Crystal & Space group & System & Method & Remark & Result & expt. \\
\hline
Cu6Si2N & Fm-3m, no. 225 & - & DFT-HSE06 & - & theoretical band gap E_g 0.00 eV & - \\
wurtz-stannite MgCu2SiSe4 & - & - & DFT-PBEsol & doubtful & ε_s 10.3 & - \\
Y3Fe2Mg & P4/mmm, no. 123 & - & DFT-HSE06 & doubtful: it relaxed to a cell whose proportions differ from the given one's by over 8% & elastic stiffness coefficient c13 38.92 GPa; elastic stiffness coefficient c33 60.64 GPa; elastic stiffness coefficient c44 46.38 GPa; largest local magnetic moment (spin contribution) 3.443 Bohr magnetons; ν_VRH 0.238; longitudinal wave speed c_L in a polycrystal 4.568 km s⁻¹ & - \\
CsNa4Cl5 & Immm, no. 71 & - & DFT-r2SCAN & doubtful & orientationally averaged effective hole mass (harmonic average) 1.073 m₀ & - \\
CaZn2In & P4/mmm, no. 123 & using the CaAu2In cell parameters & vdW-DF-cx & - & density of states within about 0.2 eV of the Fermi energy 0.521 states/eV per atom; average band velocity magnitude at E_F 7.705 10⁵ m/s & - \\
BaSbO3 & R-3, no. 148 & - & DFT-r2SCAN & - & orientationally averaged effective hole mass (harmonic average) 0.629 m₀ & - \\
In2ZnSnN4 & Pm & - & DFT-r2SCAN & - & volume 14.6 Å³ per atom & - \\
AgAl3 & P2/c, no. 13 & - & DFT-PBEsol & - & density of states within about 0.2 eV of the Fermi energy 0.339 states/eV per atom & - \\
Cd3ZnSTe3 & R3m, no. 160 & - & DFT-r2SCAN & without LO-TO splitting & highest phonon wavenumber at q = 0 (without LO–TO splitting) 269 cm⁻¹ & - \\
ScZrV2P2 & I4mm, no. 107 & - & DFT-r2SCAN & - & density 5.412 g/cm^3; mean distance to the closest neighbouring atom 2.568 angstrom; lattice parameter a 3.641 angstrom; unit-cell edge length c 13.88 angstrom; avg. NN distance at the P site (9 neighbors) 2.613 angstrom & - \\
M-yttrium tantalate & C2/c, no. 15 & - & DFT-PBEsol & - & volume 12.1 Å³ per atom & YTaO4 (P2/c): volume 12.21 Å³/atom (diffraction) \\
SnPb5O8 & P-1, no. 2 & - & rVV10 & - & theoretical band gap E_g 2.16 eV & - \\
Ga3B4P7 & I-4m2, no. 119 & under an applied pressure of 6 GPa & DFT-HSE06 & without LO-TO splitting & highest phonon wavenumber at q = 0 (without LO–TO splitting) 768 cm⁻¹ & - \\
ScRhPt2 & P4/mmm & +2% uniaxial strain along [100], other dimensions held & DFT-r2SCAN & - & density of states within about 0.2 eV of the Fermi energy 0.835 states/eV per atom; average band velocity magnitude at E_F 4.309 10⁵ m/s; E_strain 5.972 meV atom⁻¹; axial stress under uniaxial loading (tensile positive) 6.043 GPa & - \\
HfTi2GeO8 & Cmmm & on the lattice of HfSn2GeO8 & DFT-r2SCAN & - & mean distance to the closest neighbouring atom 1.986 angstrom; avg. NN distance at the Ti site (6 neighbors) 2.021 angstrom & - \\
RbCdClBr2 & P2_1/m, no. 11 & - & AM05 & - & theoretical band gap E_g 3.00 eV & - \\
RbKTl2In4Te4 & C2/m, no. 12 & - & DFT-PBEsol & without LO-TO splitting & highest phonon wavenumber at q = 0 (without LO–TO splitting) 112 cm⁻¹ & - \\
CsMgCl3 & Pm-3m & on the lattice of CsCdCl3 & PBEsol+D3(BJ) & - & theoretical band gap E_g 3.77 eV & unstrained CsMgCl3 (P63/mmc): band gap 8.5 eV \\
Hf2Ta3Pt & R-3m, no. 166 & - & HSEsol & - & density of states within about 0.2 eV of the Fermi energy 0.560 states/eV per atom & - \\
rhombohedral barium bismuthate & R-3, no. 148 & +1.5% (11-20) biaxial strain & DFT-PBEsol & doubtful: the cells may differ in a second way, such as a distortion that only some of them made, so their differences needn't come from the stated change & lowest optical phonon frequency at Γ (imaginary shown as negative) 52.29 cm⁻¹ & - \\
RhAlBr6 & C2 & on the lattice of RhAlCl6 & HSE06+D3 & - & mean distance to the closest neighbouring atom 2.434 angstrom; avg. NN distance at the Br site (2 neighbors) 2.435 angstrom & - \\
Ag6InSn & P-6m2, no. 187 & - & r2SCAN+SOC & - & volume 18.6 Å³ per atom & - \\
CaPt3B & P4mm, no. 99 & using the LaPt3B cell parameters & DFT-PBEsol & - & ρ_ab (phonon-limited, 300 K) 18.20 μΩ·cm; c-axis electron-phonon resistivity at 300 K 17.35 μΩ·cm; electron-phonon mass enhancement parameter λ 0.342; electronic mean free path at T = 300 K 9.411 nm & - \\
Rb2CrCl4 & I4/mmm & - & r2SCAN+rVV10 & - & density of states within about 0.2 eV of the Fermi energy 0.118 states/eV per atom; spin polarization ratio near the Fermi energy 100 %; largest local magnetic moment (spin contribution) 3.640 Bohr magnetons & ordered moment 3.8 μB (K2NiF4 type, for Cr, 4.3 K, neutron scattering) \\